At the r2SCAN meta-GGA level, Fe6Pd (R-3) shows an atomic volume of 12.4 Å³ per atom.
At the r2SCAN+rVV10 level, BiS2 (Cmc2_1) shows a B0 of 39 GPa. Experiment gives BiS2 (monoclinic high-pressure phase, C2/m) a bulk modulus of 35.5 GPa (powder XRD in diamond anvil cell).
According to r2SCAN meta-GGA, the (210) facet of α-PTa3 has a surface energy σ of 2.58 J/m².
According to r2SCAN+rVV10, the (100) surface of SiNBr (P21/c) has a surface energy σ of 0.12 J/m².
At the r2SCAN meta-GGA level, O4RuTi (P2/c) shows an atomic volume of 10.4 Å³ per atom.
At the r2SCAN+rVV10 level, In2O7W (C2/c) shows an enthalpy of formation of -1.83 eV atom⁻¹.
According to r2SCAN+rVV10, AgSiTe2 (P-1) has an enthalpy of formation of -0.09 eV atom⁻¹.
At the r2SCAN meta-GGA level, FeO3Sc (Cm) shows a net magnetization of 0.00 μB per atom.
According to r2SCAN+rVV10, Br3CoEr3 (I4_132) (without spin polarization) has an enthalpy of formation of -1.30 eV atom⁻¹.
According to a photovoltaic cell's simulation (drift-diffusion, with HSE06's gap and AMSET on r2SCAN's bands), AgInTe4Zn2 (I-4) (light: sun, lifetime: 1, gap: HSE06, bands: semilocal) has a photovoltaic efficiency η in sunlight of 15.4 %, an open-circuit photovoltage under sunlight of 0.54 V, a Jsc/Pin under sunlight of 394 mA/W and a solar cell fill factor in sunlight of 73 %.
According to r2SCAN meta-GGA, ZrMo2O5 (P1) has a calculated density of 6.35 g/cm3, a ΔE vs. competing phases of 105 meV per atom, a cohesive energy (E_coh) of 6.38 eV atom⁻¹ and an electronic density of states at the Fermi level N(EF) of 0.13 per eV per atom.
According to r2SCAN+rVV10, CoFeSe3 (Pmn2_1) has an atomic volume of 18.5 Å³ per atom.